Calculated properties

With r2SCAN meta-GGA, we obtain for Mn6Si2B [P-62m] a crystal elongation from the Wulff construction of 1, a degree of flatness of the equilibrium particle shape of 1.02, a percentage of total facet area from the dominant form in the equilibrium morphology of 39 %, a weighted surface energy of the Wulff shape of 1.95 J/m^2, a nanoparticle formation energy (size 5 nm) of -0.122 eV atom⁻¹ and a Wulff shape sphericity Ψ of 0.96.
Calculations on In₂Hf₇Y₂Ca₃Te₅ [I4/mmm, #139] with DFT (PBEsol) yield a rigidity modulus of 36 GPa and a Young's modulus of 93 GPa.
In experiments on MnTe (P63/mmc), the ordered moment is 4.62 μB (single crystal, for Mn, 2 K, single-crystal neutron diffraction). With HSE06 hybrid DFT, we obtain for wurtzite MnTe [P63mc] a maximum local magnetic moment of 4.51 Bohr magnetons, a saturation magnetic polarisation J_s of 0.00 T and a ferromagnetic stabilization energy relative to the lowest competing magnetic order of -50 meV per magnetic atom.
Calculations on FeIn2CrO6 [Ibca] with HSE06 hybrid DFT yield a heat of formation of -1.79 eV atom⁻¹.